PET-OMat-S (machine-learned potential) run on Na₂TaNbO₆ (#123), -1% biaxial strain in the (001) plane finished: energy difference ΔE with respect to the unstrained lattice = 3.761 meV atom⁻¹, average in-plane stress (tensile positive) = -4.852 GPa
PBE+D3(BJ) run on GeSSe (#156), -2.4% biaxial strain in the (0001) plane, other dimensions held finished: mean nearest-neighbour distance = 2.452 Å, minimum distance from Se to its nearest neighbors = 2.516 Å, longest Se–neighbour distance in the first coordination sphere = 2.516 Å
r²SCAN run on β′-AgZn (Pm-3m) finished: average volume per atom = 15.5 A^3/atom; vs expt.: volume 15.72 Å³/atom (diffraction)
r²SCAN run on LiAuO (Fddd) finished: average volume per atom = 12.9 A^3/atom
PBEsol run on MnO (#131) (remark: not the ground state) finished: net magnetic moment μ = 1.60 μ_B/atom
PET-MAD-S 1.6 (machine-learned potential) run on InBN₂ (#115) finished: minimum optical phonon frequency ω_min at the Γ point (imaginary modes negative) = 244.4 cm-1
PBEsol run on Hf₅ZrN₆ (#187), -3% biaxial strain in the (0001) plane finished: average DOS within approximately ±0.4 eV of the Fermi level = 0.278 states/eV per atom, energy difference ΔE with respect to the unstrained lattice = 45.03 meV atom⁻¹, average in-plane stress (tensile positive) = -20.73 GPa
WC run on SrIn₂Ag (#123) (remark: doubtful: it includes the strain energy of another functional's geometry) finished: formation energy = -0.27 eV/atom
PBEsol run on rock-salt TaC (#225), -2.4% biaxial strain in the (001) plane (remark: doubtful) finished: energy difference ΔE with respect to the unstrained lattice = 36.43 meV atom⁻¹
PBEsol+D3 run on MgCdZn₂O₄ (#6) finished: average volume per atom = 13.2 A^3/atom
PBE0@PBE run on LaYAl₂O₆ (#155) finished: calculated direct gap Eg,dir = 7.443 eV
PBE run on Fe₃Co₂Ni (#123), +1.5% biaxial strain in the (001) plane finished: lattice constant a = 2.909 Å, lattice constant c = 8.210 Å, crystallographic density Dx = 8.226 g/cc, mean nearest-neighbour distance = 2.465 Å, minimum distance from Co to its nearest neighbors = 2.459 Å, longest Co–neighbour distance in the first coordination sphere = 2.909 Å
PBEsol run on Ba₂RuNbO₆ (#123), +3% biaxial strain in the (110) plane finished: strain component in the direction normal to (110) = -2.080 %
PBE run on BaCaFeNbO₆ (#216), on the lattice of SrCaFeNbO6 (remark: doubtful) finished: average DOS within approximately ±0.2 eV of the Fermi level = 0.491 states/eV per atom, spin polarization near the Fermi level = -31.06 %
r2SCAN+D3(BJ) run on Y₂Bi₂Se₃Te₃ (#8) finished: minimum distance from Te to its nearest neighbors = 2.989 Å, longest Te–neighbour distance in the first coordination sphere = 3.252 Å
LAK run on ZnSnP2 (I-42d), on the lattice of ZnGeP2 finished: calculated E_gap = 1.59 eV; vs expt.: unstrained ZnSnP2 (chalcopyrite, I-42d): band gap 1.66 eV (at Γ)
r²SCAN run on Ru₃Ir (#187) finished: average DOS within approximately ±0.2 eV of the Fermi level = 0.738 states/eV per atom, average Fermi velocity = 6.231 10⁵ m/s
r²SCAN run on HfMoO₅ (#6), at 2.5 GPa finished: calculated E_gap = 1.67 eV
PBE run on PtAl₂ (#225), on the lattice of PtIn2 finished: mean nearest-neighbour distance = 2.805 Å, mean Al-site bond distance (CN = 4) = 2.805 Å
PBE+U run on Mg₂Mn₉GaO₁₆ (#160) finished: net magnetic moment μ = 1.36 μ_B/atom
PBEsol run on RuCoNi (I4mm) finished: mean ρ0 × λ over crystal directions = 5.169 10⁻¹⁶ Ω m², in-plane ρ0 × λ (⊥ c) = 4.461 10⁻¹⁶ Ω m², ρ × λ parallel to the c axis = 7.573 10⁻¹⁶ Ω m²
rev-vdW-DF2 run on SnGe₇Se₅Te₃ (#6) finished: formation energy = -0.19 eV/atom
PET-OMAD-S (machine-learned potential) run on B1 YTe finished: average volume per atom = 27.9 A^3/atom; vs expt.: volume 28.30 Å³/atom (diffraction)
r²SCAN run on PbSiGe₂ (#160) finished: calculated E_gap = 0.00 eV
HSE06 run on CuGaPCl (#160), +4.5% uniaxial strain along [0001] finished: calculated E_gap = 2.34 eV
HSE06 run on 2H-AlP finished: calculated E_gap = 2.75 eV; vs expt.: AlP (zincblende, F-43m): band gap 2.43 eV (300 K, indirect)
PBEsol run on GeCo (#221), spins alternating (111) planes (remark: doubtful) finished: average DOS within approximately ±0.4 eV of the Fermi level = 1.048 states/eV per atom
r²SCAN run on alpha-quartz SiO₂ (#154), +1.6% biaxial strain in the (0001) plane finished: calculated E_gap = 6.48 eV; vs expt.: unstrained SiO2 (α-quartz, P3121): band gap 8.9 eV
PBEsol run on ordered Sn₁.₅Ge₀.₅C (#119) finished: lattice constant a = 3.797 Å, lattice constant c = 16.23 Å, crystallographic density Dx = 6.430 g/cc, mean nearest-neighbour distance = 2.286 Å, minimum distance from C to its nearest neighbors = 2.228 Å, longest C–neighbour distance in the first coordination sphere = 2.248 Å
PBE run on ordered Si₀.₅Ge₀.₅O₂ (#113) finished: hole eff. mass (directional harmonic avg.) = 1.333 m₀
PBEsol run on HfZr₃Ti₂N₆ (#164), +2% uniaxial strain along [11-20] finished: mean lateral strain ε_lat = -0.512 %
PW91 run on GeSb₂Te₄, two-dimensional crystal (remark: without LO-TO splitting) finished: highest Γ-point phonon frequency = 166 cm-1